Calculated properties

We ran LAK on WS₃ (P4/nmm) (P = 3 GPa) and found that its calculated Eg is 0.00 eV.

We ran HSE06@PBE on PbCaTe₂ (P4/mmm) and found that its calculated Eg is 1.43 eV.

We ran r²SCAN on Ti₃NbHf₂C₆ (C2/m) ((001) biaxial strain, ε∥ = -3.6%, ε⊥ = 0) and found that its calculated Eg is 0.00 eV.

When a 2D sheet of MoTe₂ (uniaxially strained in-plane by +4.5%, normal to a shortest lattice vector) is calculated with HSE06@PBE, the calculated Eg is 1.49 eV.

When SnZrS₃Se (P3m1) is calculated with HSE06, the calculated Eg is 1.23 eV.

When MgCr6Al2GaAs3 (P-6m2) (-0.5% biaxial strain in the (0001) plane) is calculated with PBE, the calculated Eg is 0.00 eV.

We ran HSE06@PBE on ordered AlSb₀.₇₅P₀.₂₅ (P4̄3m) (under uniaxial strain of +3% in the [111] direction, other dimensions fixed) and found that its calculated Eg is 1.27 eV.

When InGaBiCl (P3m1) (on the lattice of InGaSbCl) is calculated with LDA, the calculated Eg is 0.00 eV.

We ran PW91 on V₂Ti₂Si₃Ge (Pm) and found that its calculated Eg is 0.00 eV.

We ran PBEsol on ordered GaP₀.₄As₀.₆ (Imm2) (under uniaxial strain of +2% in the [010] direction, other dimensions fixed) and found that its calculated Eg is 0.71 eV. Experiment gives unstrained GaP0.4As0.6 (alloy, F-43m) a band gap of 1.91 eV (300 K).

When VBiO₄ (Cmmm) (with the lattice vectors of BiNbO₄) is calculated with r²SCAN, the calculated Eg is 0.26 eV.

When ordered Zr₀.₅Ti₀.₅Si (Pmmm) is calculated with PBEsol+SOC, the calculated Eg is 0.00 eV.

When ordered Ga₀.₅Al₀.₅N (R3m) is calculated with r²SCAN, the calculated Eg is 3.21 eV.

We ran PBEsol on TiTaNb5N7 (I4mm) (+2.4% shear strain between [001] and [100]) and found that its calculated Eg is 0.00 eV.

When cubic PbHfO3 (Pm-3m) is calculated with HSE03, the calculated Eg is 3.34 eV. Experimentally, PbHfO3 (perovskite, Pbam) has a band gap of 3.4 eV (optical measurement).

We ran LDA on HfO₂ (P4₂/nmc) (ε_biax = +1.6% in the (001) plane) and found that its calculated Eg is 4.22 eV. Measurements on unstrained HfO2 (phase not stated) find a band gap of 6.0 eV.

When cubic TiSrO₃ (under uniaxial strain of +1% in the [001] direction) is calculated with r2SCAN0, the calculated Eg is 4.22 eV. Experimentally, unstrained TiSrO3 (Pm-3m) has a band gap of 3.2 eV (298 K).

When MoWV₂S₈ (P6̄m2) (ε_biax = -3% in the (0001) plane) is calculated with PBE+D3(BJ), the calculated Eg is 0.00 eV.

When SnGe5N8 (R-3m) (at 8 GPa) is calculated with HSE06@PBE, the calculated Eg is 3.12 eV.

We ran GW (G₀W₀@PBE) on InSc₂N₃ (I4/mmm) (under uniaxial strain of -2.25% in the [001] direction) and found that its calculated Eg is 1.46 eV.

When In₇P₅As₂ (C2) (ordering with C2 symmetry, 52% of pairs unlike) is calculated with PBE, the calculated Eg is 0.31 eV.

We ran PBE on Zn₅MnO₆ (P3m1) and found that its calculated Eg is 0.00 eV.

When PbCdS2 (Amm2) is calculated with LDA, the calculated Eg is 0.00 eV.

When SnSi₅ (P3m1) is calculated with PBEsol (remark: doubtful: the gap is so narrow that the bands may be crossed or inverted), the calculated Eg is 0.06 eV.